the RPA on formation and cohesion (on PBEsol's orbitals) run on c-boron nitride finished: RPA energy of formation ΔE_f = -1.28 eV per atom, cohesive energy E_coh from ACFDT-RPA = 6.43 eV per atom; vs experiment: formation enthalpy = -266.9 kJ/mol (powder, 298.15 K, fluorine bomb calorimetry), cohesive energy = 6.76 eV per atom (with the zero-point energy taken out)
the RPA on formation and cohesion (on PBEsol's orbitals) run on lanthanum rhodium germanide (LaRhGe) [P213] finished: RPA energy of formation ΔE_f = -0.82 eV per atom
the RPA on formation and cohesion (on PBEsol's orbitals) run on CsCl-type PdMg [Pm-3m] finished: RPA energy of formation ΔE_f = -0.74 eV per atom, cohesive energy E_coh from ACFDT-RPA = 3.20 eV per atom
the RPA on formation and cohesion (on PBEsol's orbitals) run on CsCl-type AlIr finished: RPA energy of formation ΔE_f = -0.97 eV per atom; vs experiment: formation enthalpy = -185 kJ/mol (give or take 0.018, by direct synthesis calorimetry)
the RPA on formation and cohesion (on PBEsol's orbitals) run on orthorhombic strontium tin oxide [Pnma] (remark: from white Sn) finished: RPA energy of formation ΔE_f = -2.48 eV per atom
the RPA on formation and cohesion (on PBEsol's orbitals) run on palladium ditelluride [P-3m1] finished: RPA energy of formation ΔE_f = -0.35 eV per atom, cohesive energy E_coh from ACFDT-RPA = 2.96 eV per atom; vs experiment: formation enthalpy = -75.75 kJ/mol (298.15 K, solution calorimetry)
the RPA on formation and cohesion (on PBEsol's orbitals) run on LiCu2Ga intermetallic [Fm-3m] finished: RPA energy of formation ΔE_f = -0.22 eV per atom, cohesive energy E_coh from ACFDT-RPA = 2.86 eV per atom
the RPA on formation and cohesion (on PBE's orbitals) run on scandium titanium nitride (ScTiN2) [R-3m] finished: RPA energy of formation ΔE_f = -1.90 eV per atom, cohesive energy E_coh from ACFDT-RPA = 6.33 eV per atom
the RPA on formation and cohesion (on PBEsol's orbitals) run on La3V2N6 [I4/mmm] finished: RPA energy of formation ΔE_f = -1.28 eV per atom
the RPA on formation and cohesion (on PBEsol's orbitals) run on lithium beryllium nitride (Li4BeN2) [R-3m] finished: RPA energy of formation ΔE_f = -0.67 eV per atom, cohesive energy E_coh from ACFDT-RPA = 3.34 eV per atom
the RPA on formation and cohesion (on PBEsol's orbitals) run on YB2C [Pbam] finished: RPA energy of formation ΔE_f = -0.63 eV per atom, cohesive energy E_coh from ACFDT-RPA = 6.13 eV per atom
the RPA on formation and cohesion (on PBEsol's orbitals) run on cesium chromium titanium nitride (Cs2CrTiN4) [F-43m] (remark: from hcp Ti) finished: RPA energy of formation ΔE_f = -0.64 eV per atom
the RPA on formation and cohesion (on PBE's orbitals) run on Mg2FeH6 [Fm-3m] finished: RPA energy of formation ΔE_f = -0.28 eV per atom, cohesive energy E_coh from ACFDT-RPA = 2.60 eV per atom; vs experiment: formation enthalpy = -232 kJ/mol (from the van 't Hoff equation)
the RPA on formation and cohesion (on PBE's orbitals) run on SbTeCl [P3m1] finished: RPA energy of formation ΔE_f = -0.46 eV per atom, cohesive energy E_coh from ACFDT-RPA = 2.45 eV per atom
the RPA on formation and cohesion (on PBEsol's orbitals) run on Ru2GeSi [P21] finished: RPA energy of formation ΔE_f = -0.45 eV per atom, cohesive energy E_coh from ACFDT-RPA = 5.69 eV per atom
the RPA on formation and cohesion (on PBEsol's orbitals) run on barium calcium arsenide (BaCaAs) [I4/mmm] finished: RPA energy of formation ΔE_f = -1.08 eV per atom, cohesive energy E_coh from ACFDT-RPA = 3.12 eV per atom
the RPA on formation and cohesion (on PBEsol's orbitals) run on calcium lanthanum niobium oxide (Ca2LaNbO6) [P21] finished: RPA energy of formation ΔE_f = -3.28 eV per atom
the RPA on formation and cohesion (on PBEsol's orbitals) run on Ti2NbBi intermetallic [P4/mmm] (remark: from hcp Ti) finished: RPA energy of formation ΔE_f = -0.21 eV per atom
the RPA on formation and cohesion (on PBEsol's orbitals) run on niobium technetium boride (NbTcB) [Pmma] finished: RPA energy of formation ΔE_f = -0.62 eV per atom
the RPA on formation and cohesion (on PBEsol's orbitals) run on LiNiIn2 intermetallic [Fm-3m] (remark: from fcc In) finished: RPA energy of formation ΔE_f = -0.28 eV per atom
the RPA on formation and cohesion (on PBE's orbitals) run on tetragonal titanium(II) hydride finished: RPA energy of formation ΔE_f = -0.45 eV per atom, cohesive energy E_coh from ACFDT-RPA = 3.49 eV per atom; vs experiment: formation enthalpy = -144 kJ/mol (the most negative of five values that differ by 15%); TiH2 (phase not stated): cohesive energy = 3.59 eV per atom
the RPA on formation and cohesion (on PBEsol's orbitals) run on orthorhombic β-lithium aluminium oxide finished: RPA energy of formation ΔE_f = -2.98 eV per atom, cohesive energy E_coh from ACFDT-RPA = 5.35 eV per atom; vs experiment: LiAlO2 (P41212): formation enthalpy = -1190 kJ/mol (298 K, Kubaschewski's thermochemical tables)
the RPA on formation and cohesion (on PBEsol's orbitals) run on half-Heusler PdYSb finished: RPA energy of formation ΔE_f = -1.24 eV per atom, cohesive energy E_coh from ACFDT-RPA = 4.66 eV per atom
the RPA on formation and cohesion (on PBE's orbitals) run on divanadium nitride [Pnnm] finished: RPA energy of formation ΔE_f = -0.94 eV per atom, cohesive energy E_coh from ACFDT-RPA = 5.95 eV per atom; vs experiment: V2N (P-31m): formation enthalpy = -264.5 kJ/mol (298 K)